{"compound": "ZrTi4N4", "space_group": "I4/m, tetragonal", "method": "HSE06", "volume [Å³/atom]": 10.9}
{"compound": "Al2Ag2La", "space_group": "I4/mmm, tetragonal", "system": "-0.75% biaxial strain in the (110) plane", "method": "PBEsol", "remark": "without LO-TO splitting", "top optical phonon [cm-1]": 351}
{"compound": "SnNa2STe2", "space_group": "P3m1, trigonal", "method": "HSE06", "energy of formation [eV/atom]": -0.55}
{"compound": "AuGaSe2", "space_group": "I-42d", "method": "HSE06", "remark": "doubtful: the gap is so narrow that the bands may be inverted", "mean electron mass [m_e]": 0.04}
{"compound": "L12 GaFe3", "system": "+2% biaxial strain in the (001) plane", "method": "HSE03", "volume [Å³/atom]": 12.8, "measured": "unstrained GaFe3 (Pm-3m): volume = 12.67 Å³/atom (diffraction)"}
{"compound": "Zn2Si", "space_group": "Fm-3m, cubic", "system": "+2% biaxial strain in the (001) plane", "method": "PET-MAD-S 1.6 (machine-learned potential)", "remark": "without LO-TO splitting", "top optical phonon [cm-1]": 212}
{"compound": "AlInCu2S4", "space_group": "I-42m, tetragonal", "system": "-4.5% uniaxial strain along [001], other dimensions held", "method": "r2SCAN", "remark": "without LO-TO splitting", "top optical phonon [cm-1]": 476}
{"compound": "CuYSi", "space_group": "P4/nmm, tetragonal", "method": "r2SCAN", "resistivity times mean free path, ρλ (along c) [10⁻¹⁶ Ω m²]": 37.83}
{"compound": "AlIn3P2As2", "space_group": "Cmm2, orthorhombic", "method": "r2SCAN", "volume [Å³/atom]": 25.6}
{"compound": "As4Se3 (tetraarsenic triselenide)", "space_group": "R-3m, rhombohedral", "system": "at 6 GPa", "method": "LDA", "lowest optical phonon at the zone centre (negative if imaginary) [cm⁻¹]": 64.56}
{"compound": "Hf2CN4", "space_group": "P-3m1, trigonal", "method": "LDA", "energy of formation [eV/atom]": -1.39}
{"compound": "NbTiK2O6", "space_group": "Fm-3m, cubic", "method": "r2SCAN", "density [g/cm³]": 4.196, "mean distance to the nearest neighbour [Å]": 2.141, "lattice constant a [Å]": 7.929, "mean distance from the Ti site to its 6 nearest neighbours [Å]": 1.973}
{"compound": "La2NiZn", "space_group": "Amm2", "system": "+3% biaxial strain in the (001) plane, other dimensions held", "method": "PBEsol", "lowest optical phonon at the zone centre (negative if imaginary) [cm⁻¹]": 34.36}
{"compound": "YNbO4", "space_group": "C2/m", "method": "DD-PBE0", "calculated band gap [eV]": 5.64, "measured": "YNbO4 (C2/c): band gap = 4.1 eV"}
{"compound": "AlBAs2", "space_group": "P-4m2", "system": "+1.6% uniaxial strain along [001]", "method": "MS2", "energy relative to the unstrained cell [meV/atom]": 2.390, "uniaxial stress, positive in tension [GPa]": 2.691}
{"compound": "Zn2MgS2Se", "space_group": "I-4m2, tetragonal", "method": "LDA", "mean electron mass [m_e]": 0.17}
{"compound": "HfO2", "space_group": "P42/nmc", "method": "r2SCAN", "volume [Å³/atom]": 11.1, "measured": "HfO2 (P21/c): volume = 11.53 Å³/atom (diffraction)"}
{"compound": "ordered NaBr0.5Cl0.5", "space_group": "P4/nmm, tetragonal", "system": "4 + 4 superlattice", "method": "AM05", "volume [Å³/atom]": 25.3}
{"compound": "RbInI2", "space_group": "C2/c", "method": "PET-OMat-S (machine-learned potential)", "volume [Å³/atom]": 48.5}
{"compound": "HfZrMo2", "space_group": "Fm-3m", "system": "on the lattice of HfTaMo2", "method": "MGGAC", "mean Fermi velocity [10⁵ m/s]": 4.586}
{"compound": "Rh2ZrSc", "space_group": "Fm-3m, cubic", "method": "HSE06", "remark": "doubtful: it includes the strain energy of another functional's geometry", "energy of formation [eV/atom]": -1.09}
{"compound": "Rh2ZrHfAs2", "space_group": "R3m, rhombohedral", "system": "on the lattice of HfZrRh2Sb2", "method": "evGW0@r2SCAN", "calculated smallest direct gap [eV]": 0.471}
{"compound": "Sc2CsF7", "space_group": "Cmmm, orthorhombic", "method": "PBEsol", "volume [Å³/atom]": 14.7}
{"compound": "GaTi2C", "space_group": "R3m, rhombohedral", "method": "LAK", "density of states within about 0.2 eV of the Fermi level [states/eV per atom]": 0.280, "mean Fermi velocity [10⁵ m/s]": 5.000}